DFT results

alpha-MnTe (space group P63/mmc); PBE (remark: doubtful); near-Fermi-level density of states (DOS, window half-width ≈ 0.2 eV): 0.125 states/eV per atom
InPbSe2 (space group #123), same cell size and shape as InPbS2; revPBE+D3(BJ); near-Fermi-level density of states (DOS, window half-width ≈ 0.2 eV): 0.301 states/eV per atom; mean carrier speed at the Fermi energy: 6.249 10⁵ m/s
C (space group #166), +0.5% [1-100] uniaxial strain; GFN1-xTB (tight binding); average volume per atom: 8.7 A^3/atom; vs experimental value: unstrained C (Fd-3m): volume = 5.67 Å³/atom (293 K, diffraction)
AgCuPdSb (space group #216); WC; lowest zone-center optical phonon frequency (negative if imaginary): 103.5 cm⁻¹
GeSi2O6 (space group #21), -2% [001] uniaxial strain; rigid-ion Morse (force field); energy relative to the unstrained structure: 1.588 meV/atom; uniaxial stress σ (positive in tension): -1.655 GPa
BaGaGeH (space group #156); r²SCAN; C33: 68.75 GPa; C44: 40.31 GPa; ν_VRH: 0.187; longitudinal sound velocity vl (polycrystalline): 4.310 km s⁻¹; vt (polycrystal): 2.675 km s⁻¹; Debye temperature from elastic constants: 315.9 K
ordered Mo5Ge1.5Si1.5 (space group #42), -0.8% [100] uniaxial strain; PBE; d_max from Ge to its first coordination shell: 2.832 Å; mean transverse strain ε_trans: 0.193 %
BiSbSeTe2 (space group #12), C2/m-type order, 67% pairs of dissimilar atoms; PET-OMat-S+D3(BJ) (machine-learned potential); average volume per atom: 30.9 A^3/atom
Ga3PAs2 (space group #156), -3% [1-100] uniaxial strain; PBEsol; lattice parameter along the a axis: 3.858 Å; c: 19.54 Å; ρ_calc: 5.041 g cm⁻³; average nearest-neighbor distance: 2.380 Å; shortest Ga–neighbor distance in the first coordination shell: 2.359 Å; d_max from Ga to its first coordination shell: 2.456 Å
CaDy2Cr2O7 (space group #139); PBE+U; lattice parameter along the a axis: 3.861 Å; c: 19.49 Å
cassiterite (SnO2), under biaxial strain of +2.4% in the (110) plane; PBEsol (remark: without LO-TO splitting); top zone-centre optical mode: 700 cm⁻¹; vs experimental value: unstrained SnO2 (rutile, P42/mnm): highest zone-centre phonon = 782 cm⁻¹ (single crystal, B2g, Raman active)
h-BN; HSE06@PBE; theoretical band-gap energy: 4.81 eV; vs experimental value: band gap = 6.1 eV (h-BN)
α-MoB, +1% [100] uniaxial strain; PBEsol; average volume per atom: 10.2 A^3/atom; vs experimental value: unstrained MoB (I41/amd): volume = 10.23 Å³/atom (diffraction)
HfTiNb2N4 (space group #25); PBEsol; formation energy per atom: -1.60 eV per atom
KSn4P3O12 (space group #161), +2.4% (0001) biaxial strain, out-of-plane dimension fixed; revTPSS (remark: doubtful: the cells may differ in a second way, such as a distortion that only some of them made, so their differences needn't come from the stated change); average electron effective mass: 1.36 m0
PbBaZr2O6 (space group #123); HSE06@PBE; theoretical minimum vertical band gap: 4.811 eV
MnSi (space group #194); PBE; net magnetic moment μ: 1.22 Bohr magnetons per atom; vs experimental value: MnSi (P213): saturation moment per atom = 0.2 μB (below Curie temperature)
Pt10In2CTe (space group #47); SevenNet-l3i5 (machine-learned potential) (remark: without LO-TO splitting); top zone-centre optical mode: 228 cm⁻¹
InGa3As2Sb2 (space group #6); SevenNet-0 (machine-learned potential); Debye temperature from elastic constants: 196.9 K
Ti5SSe5Te4 (space group P3m1); optB86b-vdW (remark: doubtful: it includes the strain energy of another functional's geometry); formation energy per atom: -1.02 eV per atom
ScRe2SiC (space group #63); PBE; average volume per atom: 15.1 A^3/atom
Zn3SSe2 (space group #156); GW (G₀W₀@PBE); theoretical minimum vertical band gap: 1.920 eV
In4O4SSe (space group Pmmm), +2% biaxial strain in the (001) plane, other dimensions held; PET-MAD-S 1.6 (machine-learned potential); energy relative to the unstrained structure: 10.87 meV/atom; mean biaxial stress (tension positive): 4.812 GPa
spinel Si3N4; GFN1-xTB (tight binding); total-energy difference E − E_I-43d: -37.39 meV/atom